DFT results

We ran r2SCAN meta-GGA on Ag₃AsO₄ (R3c, No. 161) and found that its cell volume per atom is 14.5 Å3/atom. Experimentally, Ag3AsO4 (P-43n) has a volume of 14.31 Å³/atom (diffraction).